First-principles data

[TPSS] cubic SrAlO3 (No. 221): atomic volume = 11.1 Å^3/atom
[PET-OMat-S+D3(BJ) (machine-learned potential)] orthorhombic MgZnSeS (No. 33): atomic volume = 22.5 Å^3/atom
[r²SCAN+D3(BJ)] trigonal HfSi2S6 (No. 162): atomic volume = 19.9 Å^3/atom
[r2SCAN] cubic NaLi2Sb (No. 225): atomic volume = 19.7 Å^3/atom
[r2SCAN] rhombohedral In2Al2PSb3 (No. 160), -1% biaxial strain in the (0001) plane: atomic volume = 29.4 Å^3/atom
[BEEF-vdW] 3R-NbSe2 (R3m), +0.5% biaxial strain in the (0001) plane: atomic volume = 23.8 Å^3/atom; vs measured: unstrained NbSe2 (R3m): volume 21.62 Å³/atom (diffraction)
[PBE0] Ba2CdBiAs (Cmc21): atomic volume = 36.2 Å^3/atom
[r2SCAN] Ru3RhSn8 (P422), -1% biaxial strain in the (100) plane: atomic volume = 19.4 Å^3/atom
[EAM (force field)] tetragonal Pd3Au (No. 139), -1.5% biaxial strain in the (100) plane: atomic volume = 15.2 Å^3/atom
[rev-vdW-DF2] rhombohedral Ta4W (No. 166), -4.5% uniaxial strain along [11-20]: atomic volume = 17.3 Å^3/atom
[PBEsol] MgAl2O4 (Imma): atomic volume = 9.3 Å^3/atom; vs measured: MgAl2O4 (Fd-3m): volume 9.87 Å³/atom (diffraction)
[PET-OMat-S (machine-learned potential)] trigonal InAl3SbAs3 (No. 156), -3% biaxial strain in the (10-10) plane: atomic volume = 25.6 Å^3/atom
[LDA] Cd5S4Se (R3m): atomic volume = 25.0 Å^3/atom
[r²SCAN+D3(BJ)] CO2 (R-3m), at 3 GPa: atomic volume = 11.7 Å^3/atom; vs measured: CO2 (Pa-3) at ambient pressure: volume 14.82 Å³/atom (150 K, diffraction)
[HSE12s] orthorhombic Ba2Br5 (No. 72): atomic volume = 33.1 Å^3/atom
[PBEsol] face-centered tetragonal indium metal, +1.6% uniaxial strain along [110]: atomic volume = 25.7 Å^3/atom; vs measured: unstrained In (I4/mmm): volume 25.49 Å³/atom (diffraction)
[optPBE-vdW] monoclinic ZrSe3 (zirconium triselenide) (No. 11): atomic volume = 25.2 Å^3/atom; vs measured: volume 23.89 Å³/atom (diffraction)
[optPBE-vdW] orthorhombic Zr4AgCu (No. 65): atomic volume = 20.7 Å^3/atom
[r2SCAN] tetragonal Ba2InO4 (No. 139): atomic volume = 16.9 Å^3/atom
[PET-OMAD-S (machine-learned potential)] monoclinic PNO (No. 9): atomic volume = 12.8 Å^3/atom
[PBEsol+D3(BJ)] In2Al3PAs4 (I-4m2), at 2 GPa: atomic volume = 23.0 Å^3/atom
[HSE06] monoclinic Zn2HgBiI3 (No. 6): atomic volume = 40.6 Å^3/atom
[r2SCAN] tetragonal ZrGaAl2 (No. 139): atomic volume = 17.4 Å^3/atom
[rigid-ion Morse (force field)] MgZnSiO4 (Cmc21): atomic volume = 9.1 Å^3/atom